- Hf1 O6 Ti1 W1 [P1]: HSE electron effective mass 1.16 m₀
- Zn5Se4Te [I-4m2]: r²SCAN (remark: without LO-TO splitting) top zone-centre optical mode 234 cm⁻¹
- Li1 P1 S1 [P21/m]: GGA-PBEsol V/N 18.3 Å3/atom
- Al1 Ga1 Hg1 Sc1 [Pmmm]: GGA-PBEsol wavenumber of the lowest-lying optical phonon at the Brillouin zone centre (negative if imaginary) 85.63 cm⁻¹
- diamond-structure Pb [Fd-3m]: PET-MAD-S 1.6 (machine-learned potential) V/N 41.4 Å3/atom [measured: Pb (Fm-3m): volume 30.33 Å³/atom (diffraction)]
- Na1 P1 Zn1 [P-6m2]: TPSSh calculated smallest valence-to-conduction band gap at the same k-point 1.556 eV
- Cd3 Mg1 Se1 Te3 [Pmm2], +1% uniaxial strain along [010]: optPBE-vdW calculated smallest valence-to-conduction band gap at the same k-point 0.757 eV
- SnGe3Si6 [Imm2], -1.5% biaxial strain in the (100) plane: BEEF-vdW V/N 22.2 Å3/atom